Calculated properties

Formula & Space group & Case & Functional & Remark & Result & measured \\
\hline
AuAg & P$\bar{3}$m1 & - & optPBE-vdW & - & E$_{form}$ 0.0 eV per atom & Ag0.5Au0.5 (alloy, Fm-3m): formation enthalpy = -0.95 kcal/mol (solid solution) \\
niggliite (PtSn) & - & +1.5% biaxial strain in the (0001) plane & DFT-PBEsol & - & electronic density of states near the Fermi level (within about 0.2 eV) 0.374 states/eV per atom; mean Fermi velocity ⟨v$_{F}$⟩ 9.737 10⁵ m/s; strain-induced change in total energy 7.533 meV per atom; mean in-plane stress σ$_{∥}$ (positive = tensile) 3.767 GPa & - \\
MgHgTe$_{2}$ & P$\bar{4}$m2 & - & DFT-PBEsol & - & aggregate shear-wave velocity V$_{S}$ 1.459 km s⁻¹; Debye temperature (elastic) 150.8 K & - \\
Hf$_{3}$Ru$_{6}$InGa$_{2}$ & Immm & - & DFT-HSE06 & - & electronic density of states near the Fermi level (within about 0.4 eV) 0.644 states/eV per atom; excess enthalpy over a mechanical mixture of Fm$\bar{3}$m HfRu$_{2}$In and Fm$\bar{3}$m HfRu$_{2}$Ga 8.289 meV per atom & - \\
Sr$_{2}$Cd$_{4}$AlInSi$_{2}$ & C2 & - & PET-MAD-S 1.6 (machine-learned potential) & - & volume per atom 24 Å3/atom & - \\
SrRhZn & P$\bar{6}$m2 & - & DFT-r2SCAN & - & e-ph resistivity at room temperature (I ∥ ab) 6.229 uOhm cm; 300 K lattice-scattering resistivity along c 24.81 uOhm cm; electron-phonon interaction constant lambda 0.160; electronic mean free path at room temperature 20.81 nm & - \\
NbAl & Fd$\bar{3}$m & - & DFT-PBEsol & without LO-TO splitting & highest Γ-point phonon frequency 311 cm^-1 & - \\
Al$_{4}$Se$_{3}$S & Cm & - & r2SCAN+D3(BJ) & - & orientationally averaged effective hole mass (harmonic average) 0.555 m_0 & - \\
Rb$_{2}$KTeH & P4/mmm & +3% uniaxial strain along [100], other dimensions held & WC & - & strain-induced change in total energy 2.709 meV per atom; σ$_{uniaxial}$ (tensile > 0) 0.925 GPa & - \\
VWGe$_{2}$Si$_{2}$ & C2/m & - & DFT-PBEsol & - & B$_{0}$ 189 GPa & - \\
CsInTe$_{2}$ & C2 & - & SOGGA & - & effective mass of electrons 0.91 m_0 & - \\
BaAg$_{2}$Se$_{2}$ & P$\bar{3}$m1 & - & DFT-r2SCAN & without LO-TO splitting & highest Γ-point phonon frequency 160 cm^-1 & - \\
VNi$_{8}$ & I4/mmm & - & DFT-PBEsol & - & E$_{form}$ -0.1 eV per atom & - \\
CsRbMgSe$_{2}$ & I$\bar{4}$m2 & - & r2SCAN+rVV10 & - & E$_{form}$ -1.0 eV per atom & - \\
Pt3Al & Fm-3m & - & DFT-HSE06 & - & volume per atom 15 Å3/atom & - \\
Zr$_{2}$NbC & P$\bar{6}$m2 & - & r2SCAN+SOC & - & electronic density of states near the Fermi level (within about 0.2 eV) 0.946 states/eV per atom & - \\
RbTlSe & R3m & - & HSE12s+SOC & - & frequency of the lowest Γ-point optical mode (negative values denote imaginary frequencies) 59.93 cm^-1 & - \\
1T-VS$_{2}$ & - & - & r2SCAN+D3(BJ) & - & unit cell dimension a 3.247 Å; unit-cell edge length c 5.703 Å; density 3.669 g cm⁻³; nearest-neighbor distance averaged over all atoms 2.352 Å; shortest S–neighbor distance in the first coordination shell 2.352 Å; distance from sulfur to the furthest atom in its first coordination sphere 2.352 Å & a = 3.231, c = 5.709 Å (powder, 5 K, synchrotron X-ray diffraction) \\
Ta$_{2}$ZnAl & I4/mmm & - & SevenNet-l3i5 (machine-learned potential) & - & B$_{0}$ 169 GPa & - \\
MoVSe$_{4}$ & P$\bar{6}$m2 & on the lattice of MoVS4 & rVV10 & without LO-TO splitting & highest Γ-point phonon frequency 358 cm^-1 & - \\
D022 TaPd3 & I4/mmm & +1.2% uniaxial strain along [100] & DFT-HSE06 & without LO-TO splitting & highest Γ-point phonon frequency 218 cm^-1 & - \\
InAl$_{2}$N$_{3}$ & P3m1 & +2% uniaxial strain along [0001] & DFT-HSE06 & - & computed energy band gap 2.1 eV & - \\
GaAl$_{3}$AsSb$_{3}$ & R3m & - & DFT-r2SCAN & - & E$_{form}$ -0.3 eV per atom & - \\
Ag$_{3}$HfF$_{7}$ & Cm & - & DFT-PBEsol & - & volume per atom 15 Å3/atom & - \\